Simulation summary

compound  space group  case  functional  remark  result  measured
NaBrO3  P213  -  PBE+D3  -  clamped-ion dielectric permittivity ε(∞) 2.82  -
BaNiF4  Cmc21  geometry optimized at the r²SCAN-D4 level  HSE06  on the structure from r²SCAN+D4, of the electrons alone, at long wavelengths  refractive index 1.55; optical birefringence 0.0399  -
rutile MgF2  P42/mnm  -  r2SCAN+rVV10  -  cell length a 4.605 Å; unit-cell edge length c 3.039 Å  a = 4.64, c = 3.06 Å (rutile)
β-K2SO4-type Tl2SeO4  -  -  PBE0  it relaxed far from the starting structure  cell length a 8.209 Å; unit cell dimension b 5.921 Å; unit-cell edge length c 11.633 Å  a = 7.939, b = 6.084, c = 10.965 Å (diffraction, on the paper's own axes)